We ran rev-vdW-DF2 on a vanadium atom occupying a Mo lattice site in 2H-MoTe2 (+1% (0001) epitaxial strain, dopant fraction 1/8) and found that its lattice constant a is 3.570 Å, its lattice constant c is 13.74 Å, its mean distance from the doped site to its 6 nearest neighbours is 2.696 Å and its change in volume per atom is -1.751 %.
We ran rev-vdW-DF2 on a 2D sheet of monoclinic In3GaSe3S (space group Cm) (2-layer) (remark: doubtful) and found that its ionization potential is 5.9 eV.
We ran DFT (PBE) on a Sb atom occupying a Zn lattice site (SbZn) in wurtzite ZnSe (space group P63mc) (1 out of 18) and found that its calculated widest gap near the Fermi level is 0.822 eV and its calculated gap between filled and empty levels is 0.000 eV. In the lab, undoped ZnSe (wurtzite, P63mc) shows a band gap of 2.83 eV (300 K, direct).
When trigonal LaYS3 (space group P3m1) is calculated with DFT (PBEsol), the volume is 24 Å³ per atom.
We ran PBEsol+D3(BJ) on a N atom occupying an O lattice site (NO) in wurtzite MgO (space group P63mc) (6.25% N-doped) and found that its net spin moment of the cell is 0.999 μB and its largest spin moment on one atom is 0.497 μB.
We ran DFT (PBEsol) on the neutral Ca vacancy (VCa) in trigonal CaMn2Te3 (space group P-3m1) (cell size N_atoms = 24) (remark: not the ground state) and found that its density of states within about 0.4 eV of the Fermi level is 0.467 states/eV per atom, its spin polarisation near the Fermi level is 27.44 %, its net spin moment of the cell is 37.1 μB and its largest spin moment on one atom is 4.218 μB.
We ran PBE+D3(BJ) on a 2D sheet of monoclinic WSTe (space group Cm) (2-layer) and found that its mean distance to the nearest neighbour is 2.505 Å, its height between the outermost atoms is 10.66 Å and its mean spacing of the layers is 6.797 Å.
We ran r2SCAN meta-GGA on Na4FeO4 (space group P-1) and found that its lattice constant a is 5.707 Å, its lattice constant b is 5.720 Å and its lattice constant c is 8.108 Å.
When Al3P2As (space group P3m1) is calculated with DFT (PBEsol), the elastic constant C13 is 43.67 GPa, the elastic constant C33 is 157.6 GPa and the elastic constant C44 is 38.34 GPa.
When the (010) surface of Ga3AlSb4 (space group Cm) (4.3 Å film) is calculated with DFT (PBEsol), the ionization potential is 4.9 eV.
When ilmenite-type MgGeO3 (space group R-3) is calculated with HSE06 hybrid DFT, the calculated band gap is 6.1 eV. Experimentally, MgGeO3 (Pbca) has an optical gap of 5.68 eV (polycrystal, 295 K, diffuse reflectance).
We ran optB88-vdW on a Ge atom occupying an As lattice site (GeAs) (site 6 of 6) in trigonal In3Ga2AlAs6 (space group P3m1) (1 out of 18) (remark: doubtful: it includes the strain energy of another functional's geometry) and found that its substitution energy is 1.3 eV.
We ran optB88-vdW on the (0 1 0) face of orthorhombic Ti2HfCN2 (space group Imm2) (6.5 Å thick film) and found that its work function is 3.3 eV.
We ran DFT (PBE) on Ge substituting for Al (site 3 of 3) in InGa2Al3N6 (space group Cm) (16.7% Ge) and found that its lattice constant a is 12.03 Å, its lattice constant b is 3.236 Å, its lattice constant c is 7.712 Å, its mean distance from the doped site to its 4 nearest neighbours is 1.945 Å and its change in volume per atom is 1.986 %.
We ran DFT (PBE) on trigonal HfMoCN (space group P3m1) and found that its lattice constant a is 3.025 Å and its lattice constant c is 5.565 Å.
We ran PET-OMAD-S (machine-learned potential) on Cs2AgInCl6 double perovskite and found that its energy of formation is -1.4 eV per atom.
When the (0 0 1) face of triclinic RuP4 (4.7 Å thick film) is calculated with DFT (PBEsol), the surface energy is 1.6 J/m².
When a neutral P vacancy (next to 1 Ga and 3 In) in In3GaP4 (space group Amm2) (32-atom cell, from the pure elements) is calculated with r2SCAN meta-GGA, the defect formation energy is 2.8 eV.
When tetragonal Ru2Al3 (space group I4/mmm) is calculated with optB88-vdW, the density of states within about 0.4 eV of the Fermi level is 0.306 states/eV per atom.
We ran DFT (PBEsol) on the (110) surface of TiNiSi (space group F-43m) (7.8 Å film) and found that its mean distance to the nearest neighbour is 2.314 Å, its distance between the film's outermost nuclei is 5.849 Å and its shortest distance between two atoms is 2.276 Å.
When the neutral Se vacancy (VSe) (site 2 of 5) in trigonal Bi6TeSe5 (space group P3m1) (cell size N_atoms = 36) is calculated with PBE0, the calculated widest gap near the Fermi level is 0.573 eV and the calculated gap between filled and empty levels is 0.573 eV.
When GdYIn2O6 (space group Cm) is calculated with SevenNet-0 (machine-learned potential), the bulk modulus is 110 GPa.
We ran DFT (PBEsol) on a neutral Ca-on-In antisite in CaIn2 (space group P63/mmc) (36-atom cell, In-rich) and found that its defect formation energy is 3.0 eV.
When Br substituting for Se in Ga2SeS (space group P-6m2) (1 in 8) is calculated with DFT-LDA (remark: doubtful: the moment doesn't fit the electron count, so bands are partly filled on this k-mesh), the calculated widest gap near the Fermi level is 0.624 eV and the calculated gap between filled and empty levels is 0.000 eV.
When a sheet of γ-GaSe (space group R3m) (1 layer) is calculated with PBE+D3(BJ), the electron affinity is 3.8 eV. When GaSe (phase not stated) is measured, the electron affinity is 3.35 eV.
When the (1 1 0) face of c-BN (8.9 Å thick film) is calculated with DFT (PBEsol), the ionization potential is 6.7 eV.
When Ni3Sn (space group P63/mmc) is calculated with DFT-LDA (remark: doubtful), the density of states within about 0.2 eV of the Fermi level is 0.575 states/eV per atom.
We ran PBEsol0 on monoclinic PbGe3TeSe3 (space group Cm) and found that its calculated band gap is 1.4 eV.
When the (0 0 1) face of low cristobalite (SiO2) (5.3 Å thick film) is calculated with PBE+D3, the calculated smallest direct gap is 3.645 eV. Experimentally, bulk SiO2 (P42/mnm) has an optical gap of 8.75 eV (single crystal, 290 K, optical absorption threshold).
We ran PET-MAD-S 1.6 (machine-learned potential) on the (010) surface of TiNbO4 (space group Cmmm) (6.7 Å film) and found that its surface energy is 0.6 J/m².
When the (0 1 0) face of orthorhombic Al2InGaTe3Se (space group Immm) (11.7 Å thick film) is calculated with r2SCAN meta-GGA, the surface energy is 0.2 J/m².
When the (11-20) face of rhombohedral In2GaAlO6 (space group R-3) (7.9 Å thick film) is calculated with SevenNet-0+D3(BJ) (machine-learned potential), the surface energy is 1.1 J/m².